{"compound": "HfMgRh4Zn2", "space_group": "No. 123", "method": "r2SCAN+SOC", "atomic volume [Å³ per atom]": 14.5}
{"compound": "MoSe3TaTe", "space_group": "No. 156", "method": "optB88-vdW", "atomic volume [Å³ per atom]": 23.5}
{"compound": "Mg4LaCd", "space_group": "P4/mmm", "method": "HSE06", "atomic volume [Å³ per atom]": 25.1}
{"compound": "AlNaS2", "space_group": "No. 166", "method": "r²SCAN", "atomic volume [Å³ per atom]": 17.8}
{"compound": "AsBrS", "space_group": "No. 2", "system": "at 4 gigapascals", "method": "LDA", "atomic volume [Å³ per atom]": 21.3}
{"compound": "Cu4SnPbTe6", "space_group": "Cm", "method": "LDA", "atomic volume [Å³ per atom]": 28.0}
{"compound": "AlB8Cd3", "space_group": "No. 191", "method": "PET-OMAD-S (machine-learned potential)", "atomic volume [Å³ per atom]": 10.5}
{"compound": "Cd2InN", "space_group": "No. 166", "method": "OFR2", "atomic volume [Å³ per atom]": 18.5}
{"compound": "H2NNa", "space_group": "No. 113", "system": "under biaxial strain of -1% in the (001) plane", "method": "HSE06+D3", "atomic volume [Å³ per atom]": 9.5, "lab value": "unstrained H2NNa (Fddd): volume = 11.79 Å³/atom (diffraction)"}
{"compound": "AlReSi", "space_group": "No. 107", "method": "PET-OMat-S (machine-learned potential)", "atomic volume [Å³ per atom]": 13.7}
{"compound": "Sc3Se2S", "space_group": "Cmcm", "method": "HSE06", "atomic volume [Å³ per atom]": 19.6}
{"compound": "Ga2MgSrZn", "space_group": "No. 119", "system": "under biaxial strain of -0.75% in the (110) plane", "method": "rev-vdW-DF2", "atomic volume [Å³ per atom]": 21.8}
{"compound": "AgAsAu2S4", "space_group": "No. 121", "method": "PET-OMAD-S (machine-learned potential)", "atomic volume [Å³ per atom]": 21.7}
{"compound": "ScZn2", "space_group": "No. 189", "method": "BEEF-vdW", "atomic volume [Å³ per atom]": 17.7}
{"compound": "Ag5Eu", "space_group": "No. 216", "method": "HSE06", "atomic volume [Å³ per atom]": 21.3, "lab value": "Ag5Eu (P6/mmm): volume = 21.17 Å³/atom (diffraction)"}
{"compound": "ClLi2ORb", "space_group": "No. 123", "method": "r²SCAN", "atomic volume [Å³ per atom]": 19.9}